Calculated properties

DFT (PBE) run on orthorhombic Ba2O9SrTi3 [Pmm2, No. 25], strained +3% in shear between [100] and [001] (remark: doubtful: the cells may differ in a second way, such as a distortion that only some of them made, so their differences needn't come from the stated change) finished: mean nearest-neighbour distance = 2.057 angstrom, minimum distance from Sr to its nearest neighbors = 2.652 angstrom, longest Sr–neighbour distance in the first coordination sphere = 3.501 angstrom
DFT-LDA run on γ-gallium selenide [R3m, No. 160], (0001) in-plane biaxial strain of +2% finished: volume = 24.0 Å³/atom [expt.: unstrained GaSe (P63/mmc): volume 24.13 Å³/atom (diffraction)]
DFT (PBE) run on indium monosulfide, 2D form finished: mean nearest-neighbour distance = 2.546 angstrom, geometric thickness (center to center of the outermost atoms) = 5.180 angstrom, lattice constant a = 3.908 angstrom, mean bond length between the S site and its 3 nearest neighbours = 2.546 angstrom
r2SCAN meta-GGA run on rock-salt lithium chloride [Fm-3m, No. 225] finished: calculated Eg^dir = 7.311 eV [expt.: band gap 9.4 eV]
DFT (PBEsol) run on tetragonal CaO6SrZr2 [P4/mmm, No. 123] finished: crystallographic density Dx = 4.832 g/cm3, mean nearest-neighbour distance = 2.224 angstrom, lattice constant a = 4.117 angstrom, cell parameter along the c axis = 8.233 angstrom, mean bond length between the Zr site and its 6 nearest neighbours = 2.059 angstrom
revPBE run on hexagonal AuGeLu [P63mc, No. 186], +1.5% axial strain in the [11-20] direction (remark: doubtful) finished: DOS within ~0.2 eV of EF = 0.149 states/eV per atom
DFT (PBE) run on rhombohedral CdTe2Zn [R3m, No. 160] finished: harmonic mean of the directional hole effective masses = 0.152 mₑ
DFT (PBEsol) run on cubic BaTiO3 [Pm-3m], -3% biaxial strain in the (110) plane finished: crystallographic density Dx = 6.450 g/cm3, mean nearest-neighbour distance = 2.105 angstrom, minimum distance from Ti to its nearest neighbors = 1.926 angstrom, longest Ti–neighbour distance in the first coordination sphere = 1.975 angstrom, relative change in the (110) interplanar spacing = 1.854 % [expt.: unstrained BaTiO3 (cubic, Pm-3m): density 6.017 g/cm³ (above 393 K)]
DFT (PBEsol) run on tetragonal FeMn [P4/nmm, No. 129], (001) in-plane biaxial strain of -1.5% finished: DOS within ~0.2 eV of EF = 1.286 states/eV per atom, average band velocity magnitude at EF = 2.238 10⁵ m/s, spin polarization ratio near the Fermi energy = 43.18 %, maximum atom-resolved spin moment = 2.147 μB, strain energy = 3.543 meV atom⁻¹, average in-plane stress (tensile positive) = -3.411 GPa
DFT (PBEsol) run on PbAl2ZrO6 [P4/mmm], on the lattice of BaAl2ZrO6 (remark: doubtful) finished: harmonic mean of the directional hole effective masses = 2.194 mₑ
PET-OMAD-S (machine-learned potential) run on orthorhombic HfSe4Si [Cmmm, No. 65] (remark: without LO-TO splitting) finished: maximum zone-center phonon frequency (no LO-TO splitting) = 376 cm^-1
DFT (PBEsol) run on KLaHfNbO6 [F-43m], at 2.5 GPa finished: volume = 13.1 Å³/atom